Simulation summary

At the r²SCAN+D3(BJ) level, cyclohexasulfur (elemental sulfur) (ε_biax = -2.25% in the (11-20) plane, all other strains zero) shows a calculated Eg of 2.11 eV. Experimentally, unstrained S (Fddd) has a band gap of 2.65 eV (298 K). At the LDA (VWN) level, triiron aluminide (I4/mmm, #139) (ferromagnetic configuration) shows a magnetization M of 1.36 Bohr magnetons per atom. Experiment gives Fe3Al (Fm-3m) a saturation moment per atom of 1.3 μB. At the r²SCAN level, Au3SrGe (P4/nmm, #129) shows a lattice parameter a of 6.320 angstrom, a c-axis length of 5.542 angstrom, a crystal density of 11.27 g cm⁻³ and an average distance from each atom to its closest neighbor of 2.678 angstrom. When it is measured, a = 6.249, c = 5.51 Å (110 K, diffraction). According to r²SCAN, Sr3SiO (Imma, #74) (ε_biax = +1% in the (100) plane, all other strains zero) has an energy difference ΔE with respect to the unstrained lattice of 1.885 meV per atom and an average in-plane normal stress (+ tensile, − compressive) of 1.238 GPa. At the MACE-MPA-0 (machine-learned potential) level, HfFe2B2 (I4/mmm) (+1.5% biaxial strain in the (001) plane) shows a V/N of 10.6 Å³/atom. According to GGA-PBEsol, Al3Ag2Sr (P6/mmm, #191) has a minimum optical phonon frequency ω_min at the Γ point (imaginary modes negative) of 97.12 cm^-1. According to r²SCAN+rVV10, Al4AgCo3 (P3m1, #156) (same cell size and shape as Co3CuAl4) has a magnetization M of 0.58 Bohr magnetons per atom. According to DFT-LDA, Co4MoNb5 (P4/mmm, #123) (biaxially strained by -1% in the (001) plane) has a DOS within ~0.2 eV of EF of 1.166 states/eV per atom.